{"formula": "orthorhombic CoCu3", "sg": "Pmmm", "case": "ε_biax = +3% in the (001) plane", "xc": "PBE", "total magnetic moment per atom [μB per atom]": 0.38}
{"formula": "Ru2Rh3Co3", "sg": "P3m1", "case": "+3% biaxial strain in the (0001) plane", "xc": "PBE", "theoretical E_gap [eV]": 0.00}
{"formula": "hexagonal gallium nitride", "sg": "P63/mmc", "xc": "r2SCAN", "mean atomic volume [Å3/atom]": 9.6, "expt.": "GaN (P63mc): volume 11.52 Å³/atom (diffraction)"}
{"formula": "CdZnTi2O6", "sg": "R3", "case": "-0.5% biaxial strain in the (0001) plane", "xc": "MACE-MPA-0 (machine-learned potential)", "strain-induced change in total energy [meV/atom]": 0.630, "direction-averaged in-plane stress σip (positive for tension) [GPa]": -1.781}
{"formula": "tetragonal titanium nitride", "sg": "I4/mmm", "case": "pressurized to 10 GPa", "xc": "r2SCAN", "theoretical E_gap [eV]": 0.00, "expt.": "TiN (rock-salt (B1), Fm-3m) at ambient pressure: band gap 0 eV (a metal, no gap)"}
{"formula": "trigonal ReSeTe", "sg": "P-3m1", "xc": "PBE+D3(BJ)", "density of electronic states g(E) within roughly 0.2 eV on either side of the Fermi level [states/eV per atom]": 0.743}
{"formula": "trigonal magnesium bismuthide", "xc": "PBEsol", "bulk elastic modulus [GPa]": 40, "expt.": "bulk modulus 37 GPa (trigonal CaAl2Si2-type, 300 K, equation of state fit to powder XRD)"}
{"formula": "tetragonal MnPd5Ni6", "sg": "P4/mmm", "xc": "MACE-MPA-0 (machine-learned potential)", "mean atomic volume [Å3/atom]": 13.1}
{"formula": "w-aluminum nitride", "case": "pressurized to 3 GPa", "xc": "PBE+D3(BJ)", "harmonic average of the effective mass of holes over crystal directions [m_e]": 0.659}
{"formula": "monoclinic Sc2GeSiO7", "sg": "Cm", "xc": "GW (G0W0 from PBE)", "theoretical E_gap [eV]": 7.10}
{"formula": "orthorhombic Ti4Cr4CN7", "sg": "Amm2", "xc": "PBE", "remark": "doubtful: it includes the strain energy of another functional's geometry", "E_form [eV/atom]": -1.22}
{"formula": "paraelectric cesium dihydrogen phosphate", "case": "uniaxial [001] strain of -4.5%", "xc": "PBEsol", "mean atomic volume [Å3/atom]": 14.2, "expt.": "unstrained CsH2PO4 (P21/m): volume 14.67 Å³/atom (diffraction)"}